{"formula": "PtPo7O16", "sg": "C2", "case": "temperature: 300", "xc": "DFT (r2SCAN)", "max. principal κ_L (300 K, BTE, r2SCAN) [W/(m K)]": 1.76, "isotropic average of the lattice thermal conductivity tensor at 300 K without isotopic disorder (phonon Boltzmann equation, r2SCAN meta-GGA) [W/(m K)]": 1.57, "r2SCAN BTE 4ph share of heat-carrying phonon scattering at T = 300 K [%]": 8.2, "Λ at κ_cum/κ_L = 0.5 (r2SCAN phonon BTE, 300 K) [nm]": 27.4, "phononic thermal conductivity κ_ph parallel to the crystallographic a axis at 300 K from the BTE at the r2SCAN level [W/(m K)]": 1.60, "r2SCAN lattice thermal conductivity κ_L in the b direction at 300 K from the phonon Boltzmann equation [W/(m K)]": 1.47}
{"formula": "tetragonal Zr2TaNb6Pb", "sg": "P4/mmm", "xc": "DFT (r2SCAN)", "relative width of the superconducting gap distribution on the Fermi surface (r2SCAN functional) [%]": 23, "ξ_0 (clean limit, r2SCAN) [nm]": 13, "intrinsic London penetration depth calculated with r²SCAN [nm]": 77, "r2SCAN product λ⟨ω²⟩ of EPC constant and mean square phonon frequency [meV²]": 294, "α²F-weighted log-average phonon energy from r2SCAN [meV]": 12.4, "defect-free depairing current density j_dp [MA/cm²]": 133}
{"formula": "tetragonal Ca2Cu3O4Cl2", "sg": "I4/mmm", "xc": "r2SCAN+U", "remark": "the magnetic order is undecided", "total magnetic moment per atom [μB/atom]": 0.09}
{"formula": "HfGeO4", "sg": "I41/a", "case": "temperature: 300", "xc": "Boltzmann equation in r2SCAN", "mean κ_lat at T = 300 K obtained by solving the phonon Boltzmann equation with r2SCAN force constants [W/(m K)]": 12.39, "smallest eigenvalue of the κ_L tensor at 300 K (r2SCAN-BTE) [W/(m K)]": 9.65, "κ_L,max/κ_L,min at 300 K (r2SCAN, BTE)": 1.43, "average phonon linewidth-to-frequency ratio at 300 K from the Boltzmann transport equation with r2SCAN [%]": 1.08, "fractional contribution of intermode tunnelling to κ_ph at T = 300 K from the phonon Boltzmann equation in r2SCAN [%]": 3.01}
{"formula": "orthorhombic Sc5Si6", "sg": "Cmmm", "xc": "phonons alone in r2SCAN, at 300 K", "electronic mean free path ℓ at T = 300 K from r²SCAN, with any spin–orbit coupling correction included [nm]": 8.7, "phonon contribution to the electrical resistivity at 300 K [μΩ-cm]": 25.07}
{"formula": "monoclinic Al3Ti4Ta2NbO20", "sg": "C2/m", "xc": "DFT (r2SCAN)", "bulk modulus K [GPa]": 195}
{"formula": "tetragonal MnFeAl2", "sg": "I4/mmm", "xc": "DFT (r2SCAN)", "bulk modulus K [GPa]": 119}
{"formula": "K4PbGe3", "sg": "I-4", "xc": "DFT (r2SCAN)", "phononic thermal conductivity κ_ph parallel to the crystallographic a axis at 300 K from the BTE at the r2SCAN level [W/(m K)]": 0.32, "r2SCAN lattice thermal conductivity κ_L in the b direction at 300 K from the phonon Boltzmann equation [W/(m K)]": 0.32, "c-axis κ_lat at 300 K from first-principles Boltzmann transport (r²SCAN) [W/(m K)]": 0.28, "Λ at κ_cum/κ_L = 0.5 (r2SCAN phonon BTE, 300 K) [nm]": 15.2, "isotropic average of the lattice thermal conductivity tensor at 300 K without isotopic disorder (phonon Boltzmann equation, r2SCAN meta-GGA) [W/(m K)]": 0.31, "r2SCAN BTE 4ph share of heat-carrying phonon scattering at T = 300 K [%]": 9.4}
{"formula": "SrAg2SiS4", "sg": "I222", "xc": "r2SCANh", "computed band gap E_g [eV]": 1.77, "expt.": "SrAg2SiS4 (tetragonal, I-42m): band gap = 2.08 eV"}
{"formula": "cubic Ba4CaSb3O12(210) surface", "sg": "Im-3m", "xc": "DFT (r2SCAN)", "surface energy γ [J m⁻²]": 0.76}
{"formula": "orthorhombic Bi2Se2S", "sg": "Pnma", "xc": "DFT (r2SCAN)", "formation enthalpy [eV/atom]": -0.42}
{"formula": "rhombohedral Ti3Mo4C7(10-14) surface", "sg": "R-3m", "xc": "DFT (r2SCAN)", "work function φ [eV]": 4.53}
{"formula": "triclinic gadolinium metaborate", "sg": "P-1", "xc": "r2SCAN, with HSE06's ε∞", "frequency of the highest optical mode at the Γ point (LO–TO splitting included) [cm⁻¹]": 1578}
{"formula": "orthorhombic Ga2BiSb2", "sg": "Cmc21", "xc": "DFT (r2SCAN)", "V/N [Å3/atom]": 31.4}
{"formula": "Cs2TlIBr2", "sg": "P-3m1", "xc": "DFT (r2SCAN)", "volumetric mass density [g/cm^3]": 4.42, "E_hull (compound itself excluded from the hull) [meV per atom]": 30, "atomisation energy per atom [eV/atom]": 2.80}
{"formula": "rhombohedral Ba4PbBi2SbO12", "sg": "R-3", "xc": "DFT (r2SCAN)", "reflectance difference between polarizations at 555 nm [points]": 4}
{"formula": "hexagonal LiV3B8", "sg": "P6/mmm", "case": "spin-orbit: if heavy", "xc": "linear response in r2SCAN", "λ_e-ph": 0.31}
{"formula": "hexagonal Pt2InAs", "sg": "P-6m2", "xc": "r2SCAN+rVV10", "bulk modulus K [GPa]": 154}
{"formula": "NaPrP2S6", "sg": "P21/c", "case": "(100) surface", "xc": "DFT (r2SCAN)", "surface energy γ [J m⁻²]": 0.10}
{"formula": "MgZnSiO4", "sg": "R3", "xc": "hybrid DFT (HSE06)", "computed minimum vertical gap between the valence and conduction bands [eV]": 5.47}
{"formula": "SiTeSe", "sg": "I212121", "xc": "r2SCAN+rVV10", "total magnetic moment per atom [μB/atom]": 0.00}
{"formula": "tetragonal Sc4GaGe3O4", "sg": "P-42m", "xc": "phonons alone in r2SCAN, at 300 K", "electronic mean free path ℓ at T = 300 K from r²SCAN, with any spin–orbit coupling correction included [nm]": 7.9, "ρ_ph(300 K) from r2SCAN with any SOC correction [μΩ-cm]": 19.41}
{"formula": "trigonal CaZn2P2", "sg": "P-3m1", "case": "temperature: 300", "xc": "Boltzmann equation in PET-MAD, on a structure that the potential relaxed and DFT didn't", "relative coherence contribution to the lattice thermal conductivity at 300 K (BTE, machine-learned potential) [%]": 1.87, "fractional four-phonon scattering rate Γ_4/Γ_tot of heat-carrying phonons at 300 K from the Boltzmann transport equation (BTE) using an ML interatomic potential [%]": 7.4, "Λ at κ_cum/κ_L = 0.5 (MLP-based phonon BTE, 300 K) [nm]": 40.7, "a-axis lattice thermal conductivity at 300 K (BTE, machine-learned potential) [W/(m K)]": 7.23, "MLIP-based phonon thermal conductivity in the b direction at 300 K from Boltzmann transport theory [W/(m K)]": 7.23, "c-axis phonon thermal conductivity κ_ph at T = 300 K (Boltzmann transport equation, MLFF) [W/(m K)]": 5.28, "expt.": "thermal conductivity = 3.3 W/(m K) (295 K, experimental lattice thermal conductivity)"}
{"formula": "pyrochlore lutetium titanate(331) surface", "sg": "Fd-3m", "xc": "DFT (r2SCAN)", "surface energy γ [J m⁻²]": 1.23}